Simulation summary

Compound; Space group; Case; Method; Cell volume per atom [Å³ per atom]; measured
La2CoIn8; #123; -; GGA-PBEsol; 23.9; -
SrHg2Ga2; #129; -2% biaxial strain parallel to (110); PET-OMat-S (machine-learned potential); 24.7; -
HfGeSi2O8; #143; +1.6% biaxial strain parallel to (0001); PET-OMAD-S (machine-learned potential); 19.3; -
Cs2La2TeSe3; P3m1; +1% biaxial strain in the (11-20) plane; r²SCAN; 38.6; -
Fe4Co2PtNi3; #38; -; PET-OMat-S (machine-learned potential); 11.7; -
Hf2Te3SCl4; #8; -; r2SCAN+D3(BJ); 27.1; -
HfHgGa2; #123; -; MS-PBEl; 18.0; -
Pd3Hf; #221; -; GGA-PBEsol; 15.4; Pd3Hf (P63/mmc): volume 15.57 Å³/atom (diffraction)
Mg2TaSe3; #164; -; GGA-PBEsol; 19.0; -
Zr2MnIr2CoAl2; #115; -; MACE-MPA-0 (machine-learned potential); 15.4; -
KZr3O6; #8; -; GGA-PBEsol; 13.3; -
Ge2H2Cl4; #14; -; rVV10; 22.7; -
AgGa3AsPSe2; #3; Pmm2 configuration; r²SCAN; 23.1; -
Co4PtAl5; #123; +1.6% biaxial strain parallel to (001); SevenNet-l3i5 (machine-learned potential); 12.3; -
As2SSe2; #166; at 8 gigapascals; rev-vdW-DF2; 19.6; -
Hf2Si; #140; +1.5% uniaxial deformation along [100]; PET-OMat-S (machine-learned potential); 18.8; -
LaCsSeTe; #160; -; AM05; 39.0; -
Sr2NiO3Cl; #129; -; HSE; 15.6; -
C2Si3; #74; -; GGA-PBEsol; 12.1; -
TiNbMo5; #42; +1% uniaxial deformation along [010]; GGA-PBEsol; 15.7; -
COTe; R3m; -1% uniaxial strain along [11-20]; HSE06+D3; 30.0; -
LaOs2Ge2; #139; -; MACE-MPA-0 (machine-learned potential); 19.4; -
Cu2SiS2Se; #44; -; r²SCAN; 18.5; -
YV2Al4; I4/mmm; -; GGA-PBEsol; 16.5; -